Calculated properties

When tellurium-I (+0.75% biaxial strain in the (10-10) plane) is calculated with HSE06+D3(BJ), the calculated direct band gap is 0.603 eV. Experiment gives unstrained Te (P3121) a band gap of 0.33 eV (0 K).
When Ge₂HfO₈Zr in I4̄m2, No. 119 is calculated with PBE0@PBE, the calculated direct band gap is 7.001 eV.
When RbGeBr2I in P4/mmm is calculated with PBE+D3(BJ), the calculated direct band gap is 0.229 eV.
We ran HSE06@PBE on Hg3S2Se in C2 and found that its calculated direct band gap is 1.580 eV.
When MgO₂Zn in P6̄m2, No. 187 (-1% biaxial strain in the (10-10) plane) is calculated with HSE06@PBE, the calculated direct band gap is 3.851 eV. As measured, MgO2Zn (alloy, P63mc) has a band gap of 4.5 eV (film).
When Cs₂HfS₃ in P2₁/m, No. 11 (-2.25% uniaxial strain along [001], other dimensions held) is calculated with HSE06@PBE, the calculated direct band gap is 2.508 eV.
When tin dioxide in C222₁, No. 20 is calculated with HSE06@PBE, the calculated direct band gap is 3.862 eV. Experimentally, SnO2 (P42/mnm) has a band gap of 3.5 eV (approximate).
We ran HSE06@PBE on NaPO3 in R-3c (+3% biaxial strain in the (0001) plane) and found that its calculated direct band gap is 5.641 eV.
When Cd4HgSSe4 in R3m (at 4 GPa) is calculated with PBEsol+D3(BJ) (remark: doubtful: the gap is so narrow that the bands may be crossed or inverted), the calculated direct band gap is 0.126 eV.
When TaNbO5 in P2/m (+1.2% biaxial strain in the (001) plane) is calculated with HSE06@PBE, the calculated direct band gap is 4.554 eV.
When N₃Sc₂Y in P3̄m1, No. 164 is calculated with PW91 (remark: doubtful: the gap is so narrow that the bands may be crossed or inverted), the calculated direct band gap is 0.775 eV.
We ran GW (G0W0@LDA) on 3C-silicon carbide in F4̄3m, No. 216 (+1% biaxial strain in the (001) plane) and found that its calculated direct band gap is 5.634 eV. As measured, unstrained SiC (cubic, F-43m) has a smallest direct gap of 6.0 eV (300 K).
We ran GW (G0W0@PBEsol) on Ga₃InSe₃Te in P3m1, No. 156 and found that its calculated direct band gap is 0.765 eV.
We ran HSE on GeO₄Si in C2, No. 5 and found that its calculated direct band gap is 6.250 eV.
We ran PBE0@PBE on Al₃AsIn₅P₇ in Cm, No. 8 (+3% biaxial strain in the (001) plane, other dimensions held) and found that its calculated direct band gap is 2.291 eV.
We ran HSE06@PBE on InGaAl2Se6 in R3 (+1% uniaxial strain along [11-20]) (remark: doubtful: the step to a band edge, which was taken from another method's bands, may not hold here) and found that its calculated direct band gap is 1.076 eV.
We ran r²SCAN on magnesium silicon phosphide in Pna2₁, No. 33 and found that its calculated direct band gap is 2.231 eV. Experiment gives MgSiP2 (I-42d) a band gap of 2.2 eV.
We ran HSE06@PBE on GeO₈SiZr₂ in Pmm2, No. 25 (at 2 GPa) and found that its calculated direct band gap is 3.165 eV.
We ran GGA-PBE on cubic strontium titanate in Pm3̄m, No. 221 (+1% biaxial strain in the (001) plane) and found that its calculated direct band gap is 2.147 eV. Experimentally, unstrained SrTiO3 (cubic perovskite, Pm-3m) has a smallest direct gap of 3.77 eV (single crystal, 300 K, spectroscopic ellipsometry).
We ran r²SCAN on sodium indium tungstate in P2, No. 3 and found that its calculated direct band gap is 3.494 eV.
We ran r²SCAN on MgO₆Sn₅ in Cm, No. 8 (at 10 GPa) (remark: doubtful: the gap is so narrow that the bands may be crossed or inverted) and found that its calculated direct band gap is 0.631 eV.
We ran GW (G0W0@PBE) on C₄Si₃Sn in P4̄3m, No. 215 (at 12 GPa) and found that its calculated direct band gap is 2.556 eV.
We ran vdW-DF-cx on Sc3In2N5 in R-3m (-3.6% uniaxial strain along [0001]) and found that its calculated direct band gap is 2.056 eV.
We ran PW91 on CaO₂₄P₆Ti₄ in R3̄, No. 148 (+0.75% uniaxial strain along [0001]) and found that its calculated direct band gap is 2.905 eV.
When beta-silicon nitride (started as P63/m) is calculated with B3LYP, the calculated direct band gap is 6.577 eV. Measurements on Si3N4 (c (cubic), Fd-3m) find a band gap of 4.8 eV.
When wurtzite BP in P63mc is calculated with GFN1-xTB (tight binding), the calculated direct band gap is 2.622 eV. Measurements on BP (F-43m) find a smallest direct gap of 4.25 eV (film, photo- and electroreflectance).
We ran GGA-PBE on a 2D sheet of mercuric iodide and found that its calculated direct band gap is 1.801 eV.
When lanthanum aluminate in Imma, No. 74 is calculated with GW (G0W0@PBEsol), the calculated direct band gap is 5.460 eV. Experiment gives LaAlO3 (R-3c) a band gap of 5.6 eV (single crystal, optical measurement).
When zirconium silicate in Cmmm, No. 65 is calculated with GW (G0W0@PBE), the calculated direct band gap is 3.115 eV.
When Mg₂S₅SeZn₄ in P3m1, No. 156 is calculated with HSE06@PBE, the calculated direct band gap is 2.756 eV.
When dolomite-type B₂O₆SnSr in R3̄, No. 148 is calculated with HSE06@PBE, the calculated direct band gap is 5.857 eV.
When a 2D sheet of HfSe₄Zr is calculated with r²SCAN, the calculated direct band gap is 0.931 eV.